Simulation summary

tetragonal SrAuP [I-4m2, no. 119]
functional: DFT (PBEsol)
a-axis lattice constant: 4.277 angstrom
length of lattice vector c: 14.83 angstrom
D_calc: 7.728 g cm⁻³
average nearest-neighbor distance: 2.671 angstrom

rhombohedral AuSbO2 [R-3m, no. 166], ε_biax = -3% in the (0001) plane
functional: DFT (r2SCAN)
a-axis lattice constant: 3.503 angstrom
D_calc: 8.722 g cm⁻³
shortest Sb–neighbor distance in the first coordination shell: 2.306 angstrom
longest center-to-vertex distance in the Sb coordination polyhedron: 2.306 angstrom
ε⊥ (normal to the (0001) plane): 3.031 %

HfTa3Nb4 [P4/mmm]
functional: DFT (r2SCAN)
a-axis lattice constant: 4.699 angstrom
length of lattice vector c: 6.684 angstrom
D_calc: 12.29 g cm⁻³
average nearest-neighbor distance: 2.868 angstrom

15R-ZnS, uniaxial strain ∥ [0001]: -0.75%
functional: hybrid DFT (HSE06)
a-axis lattice constant: 3.846 angstrom
length of lattice vector c: 46.70 angstrom
D_calc: 4.058 g cm⁻³
average nearest-neighbor distance: 2.347 angstrom
shortest Zn–neighbor distance in the first coordination shell: 2.344 angstrom
longest center-to-vertex distance in the Zn coordination polyhedron: 2.349 angstrom
expt.: unstrained ZnS (15R, R3m): a = 3.82, c = 46.8 Å (hexagonal axes); unstrained ZnS (wurtzite, P63mc): density 4.075 g/cm³

SO3 [P-421c], at 2 GPa
functional: r2SCAN+D3(BJ)
a-axis lattice constant: 9.003 angstrom
length of lattice vector c: 4.718 angstrom
D_calc: 2.781 g cm⁻³
average nearest-neighbor distance: 1.453 angstrom
shortest O–neighbor distance in the first coordination shell: 1.396 angstrom
longest center-to-vertex distance in the O coordination polyhedron: 1.635 angstrom
expt.: SO3 (phase not stated) at ambient pressure: density 2.29 g/cm³ (298 K)

tetragonal Ba2IrO4 [I4/mmm, no. 139], ε_biax = +1% in the (001) plane
functional: DFT (r2SCAN)
a-axis lattice constant: 4.049 angstrom
length of lattice vector c: 13.28 angstrom
D_calc: 8.097 g cm⁻³
average nearest-neighbor distance: 2.215 angstrom
shortest Ba–neighbor distance in the first coordination shell: 2.663 angstrom
longest center-to-vertex distance in the Ba coordination polyhedron: 2.866 angstrom
expt.: unstrained Ba2IrO4 (K2NiF4-type layered perovskite, tetragonal, I4/mmm): a = 4.03, c = 13.333 Å

TiCoPtAl [F-43m]
functional: DFT (PBEsol)
a-axis lattice constant: 6.017 angstrom
D_calc: 10.03 g cm⁻³
average nearest-neighbor distance: 2.605 angstrom
shortest Ti–neighbor distance in the first coordination shell: 2.605 angstrom
longest center-to-vertex distance in the Ti coordination polyhedron: 2.605 angstrom

monoclinic GeSi7 [Cm, no. 8], ε_biax = -0.8% in the (010) plane
functional: DFT (r2SCAN)
a-axis lattice constant: 12.71 angstrom
cell length b: 3.881 angstrom
length of lattice vector c: 6.637 angstrom
D_calc: 2.773 g cm⁻³
average nearest-neighbor distance: 2.344 angstrom
shortest Ge–neighbor distance in the first coordination shell: 2.381 angstrom

monoclinic SrGaTaO5 [C2/c, no. 15]
functional: hybrid DFT (HSE06)
a-axis lattice constant: 6.963 angstrom
cell length b: 9.243 angstrom
length of lattice vector c: 7.507 angstrom
D_calc: 6.319 g cm⁻³
average nearest-neighbor distance: 1.952 angstrom
β angle of the conventional unit cell: 114.5 °

Sn2PtS6 [C2/m], -1% biaxial strain in the (001) plane
functional: HSE06+D3
a-axis lattice constant: 13.22 angstrom
cell length b: 3.572 angstrom
length of lattice vector c: 8.560 angstrom
D_calc: 5.317 g cm⁻³
average nearest-neighbor distance: 2.447 angstrom
shortest Sn–neighbor distance in the first coordination shell: 2.532 angstrom

tetragonal In8Al [I4/mmm, no. 139]
functional: DFT (PBEsol)
a-axis lattice constant: 10.11 angstrom
length of lattice vector c: 4.342 angstrom
D_calc: 7.080 g cm⁻³
average nearest-neighbor distance: 3.184 angstrom

oxammite (C2H10N2O5), pressure: 2 GPa
functional: r2SCAN+D3(BJ)
a-axis lattice constant: 7.862 angstrom
cell length b: 10.31 angstrom
D_calc: 1.686 g cm⁻³
average nearest-neighbor distance: 1.096 angstrom
shortest C–neighbor distance in the first coordination shell: 1.254 angstrom
longest center-to-vertex distance in the C coordination polyhedron: 1.255 angstrom
expt.: C2H10N2O5 (P21212): a = 8.025, b = 10.3, c = 3.799 Å (diffraction, on the paper's own axes)

rhombohedral Sb8Se9 [R-3m, no. 166], ε_biax = +2% in the (0001) plane
functional: r2SCAN+D3(BJ)
a-axis lattice constant: 4.139 angstrom
length of lattice vector c: 96.06 angstrom
D_calc: 5.890 g cm⁻³
average nearest-neighbor distance: 2.854 angstrom
shortest Se–neighbor distance in the first coordination shell: 2.807 angstrom
longest center-to-vertex distance in the Se coordination polyhedron: 3.016 angstrom

cubic perovskite BaBiO3, pressure: 1.5 GPa
functional: DFT (PBEsol)
a-axis lattice constant: 4.345 angstrom
D_calc: 7.981 g cm⁻³
(V − V0)/V0: -1.293 %
expt.: BaBiO3 (orthorhombic) at ambient pressure: density 7.88 g/cm³

tetragonal NaCu2VS4 [P-42m, no. 111], uniaxial strain ∥ [110]: -1.2%
functional: hybrid DFT (HSE06)
a-axis lattice constant: 5.424 angstrom
length of lattice vector c: 6.873 angstrom
D_calc: 2.704 g cm⁻³
average nearest-neighbor distance: 2.279 angstrom
shortest S–neighbor distance in the first coordination shell: 2.167 angstrom
longest center-to-vertex distance in the S coordination polyhedron: 2.306 angstrom

trigonal Hf4Se7Te [P3m1, no. 156], ε_biax = -4.5% in the (0001) plane
functional: r2SCAN+D3(BJ)
a-axis lattice constant: 3.604 angstrom
length of lattice vector c: 25.66 angstrom
D_calc: 8.021 g cm⁻³
average nearest-neighbor distance: 2.650 angstrom
shortest Se–neighbor distance in the first coordination shell: 2.612 angstrom
longest center-to-vertex distance in the Se coordination polyhedron: 2.640 angstrom